Simulation summary

Calculations on the (101) surface of Ru2Co2CuAl5 in P4/mmm (11.6 Å film) with HISS yield a calculated energy band gap of 0.00 eV.
With GGA-PBEsol, we obtain for a (100) slab of orthorhombic CuGa2AsSe2 in Cmc2_1, #36 (11.9 Å film) a valence band maximum below the vacuum level of 4.59 eV.
Calculations on a two-dimensional (2D) nanosheet of rhombohedral CdI2 in R-3m, #166 (1 layer) with HISS yield a calculated direct gap Eg,dir of 4.045 eV and a harmonic average of the effective mass of holes over crystal directions of 0.636 mₑ. Experimentally, CdI2 (P63mc) has a smallest direct gap of 3.8 eV (at an unstated temperature, by optical reflectivity, on a single crystal).
Calculations on Se_N (site 4 of 4) in monoclinic HfZr7N8 in C2/m, #12 (1 in 24) with optB88-vdW (remark: doubtful: it includes the strain energy of another functional's geometry) yield a substitution energy E_sub of 4.40 eV.